Computed values

- trigonal PbSi7C8 in P3m1: GFN1-xTB (tight binding) mean atomic volume 11.9 Å³/atom
- tetragonal AgZr2 in I4/mmm: DFT (PBEsol) density of states within about 0.2 eV of the Fermi energy 0.643 states/eV per atom, Fermi velocity averaged over the Fermi surface 4.179 10⁵ m/s
- rhombohedral H2TiWO6 in R3: PET-OMAD-S (machine-learned potential) mean atomic volume 8.3 Å³/atom
- B2 MgLa in Pm-3m, biaxially strained by -2% in the (001) plane: PET-OMAD-S (machine-learned potential) mean atomic volume 30.3 Å³/atom; vs measured: unstrained MgLa (Pm-3m): volume = 31.29 Å³/atom (diffraction)